Q: What does LDA give for Pb2BiSbSe5 (space group Cm)?
A: The conduction-band effective mass is 0.21 m0.

Q: What does r2SCAN+rVV10 give for Sn2SSeTe2 (space group P3m1)?
A: The heat of formation is -0.3 eV atom⁻¹.

Task: estimate the HSE06 result for In5Al2Sb7 (space group I-4m2) (remark: doubtful: it includes the strain energy of another functional's geometry).
Answer: heat of formation -0.2 eV atom⁻¹

Q: What does PBEsol give for SrY2O4 (strontium yttrium oxide) (space group Fd-3m)?
A: The static k value is 14.
In the lab, SrY2O4 (Pnma) shows a static permittivity of 15.4 (polycrystal, microwave measurement at 11 GHz).

Q: What does PET-OMat-S (machine-learned potential) give for InAlN2 (space group R3m)?
A: The cell volume per atom is 13 Å3/atom.

Task: estimate the GLLB-SC result for SrCuSeF (space group P4/nmm) (+1% uniaxial strain along [110]).
Answer: calculated lowest direct band-gap energy E_dir 2.911 eV
In the lab, SrCuSeF (P4/nmm) shows a band gap of 2.8 eV (film, UV-vis-NIR optical transmission).

Q: What does HISS give for YSc3In2N6 (space group P3m1) (+3% biaxial strain in the (10-10) plane)?
A: The calculated lowest direct band-gap energy E_dir is 2.450 eV, the elastic strain energy is 28.71 meV atom⁻¹ and the half-trace of the in-plane stress tensor (compression negative) is 11.98 GPa.

Task: estimate the HSE12s result for Na2PdC2 (space group P-3m1) (-2.4% uniaxial strain along [0001]).
Answer: calculated lowest direct band-gap energy E_dir 1.661 eV
In the lab, unstrained Na2PdC2 (P-3m1) shows a smallest direct gap of 2.09 eV (powder, diffuse reflectance).

Q: What does HSE06+D3(BJ) give for VMoS4 (space group Amm2)?
A: The heat of formation is -1.0 eV atom⁻¹.

Task: estimate the HSE06 result for MgZnSi2Sb3P (space group P1) (-1.6% uniaxial strain along [001]).
Answer: cell volume per atom 26 Å3/atom

Task: estimate the LDA result for Cs4KNaAt6 (space group C2/m).
Answer: directional harmonic mean hole mass ⟨1/mh*⟩⁻¹ 0.853 m0 and alloy formation enthalpy from the P-3m1 parent compounds Cs2KAt3 and Cs2NaAt3 1.592 meV atom⁻¹

Task: estimate the r2SCAN+rVV10 result for SnO (tin monoxide) (space group Pca21) (at 4 GPa) (remark: doubtful: the cell's symmetry or starting geometry may have kept it from a lower structure).
Answer: cell length a 5.294 angstrom, cell length b 5.544 angstrom, lattice constant c 4.369 angstrom, density 6.978 g/cc, mean NN distance 2.120 angstrom and min. Sn–1NN distance 2.120 angstrom
When SnO (tetragonal, P4/nmm) at ambient pressure is measured, the density is 6.446 g/cm³.

Task: estimate the r²SCAN result for Ta3RuVN5 (space group P3m1).
Answer: cell volume per atom 10 Å3/atom

Q: What does r²SCAN give for Al5As4Sb (space group I-4m2) (-0.5% uniaxial strain along [001])?
A: The cell length a is 4.095 angstrom, the lattice constant c is 28.70 angstrom, the density is 3.838 g/cc, the mean NN distance is 2.487 angstrom, the min. Al–1NN distance is 2.472 angstrom and the first-shell Al bond distance (max.) is 2.615 angstrom.

Task: estimate the PBEsol result for RbKBr2F2 (space group Cmcm).
Answer: ⟨ε∞⟩ 2.853 and static refractive index n(0) averaged over directions 1.689

Q: What does PBEsol give for Au2AgSn (space group Pm)?
A: The heat of formation is -0.1 eV atom⁻¹.